Computed values

At the optB88-vdW level, Rb2K2ZnCdPbSn (space group Cm) (1 + 1 superlattice) (remark: doubtful: it includes the strain energy of another functional's geometry) shows a formation energy from the elements of -0.26 eV per atom.
At the mBJ level, K6OS2 (space group P-3m1) shows an optical transition energy (median) of 8.363 eV.
According to DFT (r2SCAN), the Ta-Ag-Cu compound TaAgCu2 (space group I4/mmm) has a theoretical density of 12.10 g/cm^3, a mean distance to the closest neighbouring atom of 2.647 angstrom, a lattice parameter along the a axis of 4.323 angstrom, a unit cell dimension c of 6.109 angstrom and an average nearest-neighbor distance around Ag (CN = 12) of 2.783 angstrom.
According to AM05, strontium calcium oxide (SrCaO2) (space group R-3m) (1 + 1 superlattice) has a V/N of 15.2 Å^3/atom.
At the DFT (r2SCAN) level, magnesium cadmium scandium oxide (MgCdSc4O2) (space group R-3m) (2 + 2 superlattice) shows a V/N of 16.9 Å^3/atom.
According to DFT (r2SCAN), ReSSe (space group F-43m) has a V/N of 19.0 Å^3/atom.
According to SOGGA, L12 TiCo3 (space group Pm-3m) has a V/N of 11.0 Å^3/atom. In experiments on it, the volume is 11.80 Å³/atom (diffraction).
At the PET-OMAD-S (machine-learned potential) level, Ca2Pb2AsP (space group P4mm) shows a Voigt–Reuss–Hill shear modulus of 19.52 GPa, a polycrystalline Young's modulus (Hill) of 50.35 GPa, an elastic constant C11 of 68.82 GPa, an elastic constant C12 of 42.18 GPa, an elastic constant C13 of 22.78 GPa and an elastic constant C33 of 54.89 GPa.
At the SevenNet-l3i5 (machine-learned potential) level, Sc2Hf4AsP (space group Amm2) (1 + 1 superlattice) shows a bulk modulus of 114 GPa.
At the DFT-LDA level, barium chromium nickel arsenide (BaCrNiAs2) (space group I-4m2) shows a total magnetic moment per atom of 0.37 μ_B/atom.
At the HISS+SOC level, Nb2Ir3Ru3 (space group P-3m1) (2 + 2 superlattice) shows a calculated electronic band gap of 0.00 eV.
According to PET-OMat-S (machine-learned potential), the Y-Cu-Ni-In compound YCu2Ni2In (space group Imm2) (1 + 1 superlattice) has a formation energy from the elements of -0.32 eV per atom.
At the DFT (PBEsol) level, MgHgCd2Se4 (space group P2221) (2 + 2 superlattice) shows an effective mass of electrons of 0.06 m_e.
At the DFT (r2SCAN) level, Ba2Ca2SeSTe2 (space group P-1) (2 + 2 superlattice) shows a V/N of 33.6 Å^3/atom.
At the hybrid DFT (HSE06) level, the Ti-W-Ru compound Ti4WRu3 (space group P4/mmm) shows a calculated electronic band gap of 0.00 eV.
At the PET-OMat-S (machine-learned potential) level, cesium rhodium sulfide (CsRhS2) (space group R-3m) shows a bulk modulus of 60 GPa.